{"compound": "MgGe2O5", "space_group": "P-1", "method": "HSE06@PBE", "calculated electronic band gap [eV]": 4.6}
{"compound": "Ge4Si", "space_group": "C2/m", "system": "(100) surface, 11.5 Å film, hydrogen-capped", "method": "HSE06@PBE", "calculated electronic band gap [eV]": 1.6, "experiment": "bulk Ge0.8Si0.2 (diamond, random alloy, Fd-3m): band gap = 0.85 eV (300 K)"}
{"compound": "w-boron nitride(10-10) slab", "system": "4.4 Å thick", "method": "HSE06", "calculated electronic band gap [eV]": 5.6, "experiment": "bulk BN (hexagonal, P63/mmc): band gap = 6.0 eV (direct)"}
{"compound": "Na2ZnHfO4", "space_group": "C2/m", "method": "HSE06@PBE", "calculated electronic band gap [eV]": 4.8}
{"compound": "tetragonal NaSbN2", "space_group": "I-42d", "method": "r2SCAN", "calculated electronic band gap [eV]": 1.7}
{"compound": "monoclinic hafnium dioxide(001) slab", "space_group": "P2_1/c", "system": "5.2 Å thick", "method": "GLLB-SC", "calculated electronic band gap [eV]": 7.8, "experiment": "bulk HfO2 (monoclinic, P21/c): band gap = 5.8 eV"}
{"compound": "C3Si5", "space_group": "Amm2", "method": "PBE", "calculated electronic band gap [eV]": 0.0}
{"compound": "B11 ZrAg", "space_group": "P4/nmm", "system": "(001) surface, 6.5 Å film", "method": "rev-vdW-DF2", "calculated electronic band gap [eV]": 0.0}